r2SCAN+rVV10 run on simple cubic elemental bismuth finished: mean atomic volume = 34 Å3/atom [observed: Bi (R-3m): volume = 35.39 Å³/atom (diffraction)]
PBE+D3(BJ) run on TaMoS2Se2 (P3m1, #156) finished: mean atomic volume = 19 Å3/atom
CHGNet 0.3.0 (machine-learned potential) run on Mn2NiO3 (P-3m1, #164) finished: mean atomic volume = 11 Å3/atom
EAM (force field) run on Fe5Co4Ni (P4/mmm, #123), +1% biaxial strain in the (001) plane finished: mean atomic volume = 11 Å3/atom
SCAN run on LiLaO2 (C2/m) finished: mean atomic volume = 18 Å3/atom
SevenNet-0 (machine-learned potential) run on delafossite CuRhO2 (R-3m, #166) finished: mean atomic volume = 12 Å3/atom [observed: volume = 11.71 Å³/atom (diffraction)]
SevenNet-0 (machine-learned potential) run on KScHf2O6 (Amm2) finished: mean atomic volume = 14 Å3/atom
MACE-MPA-0 (machine-learned potential) run on Cu3HgC (Pm-3m, #221) finished: mean atomic volume = 13 Å3/atom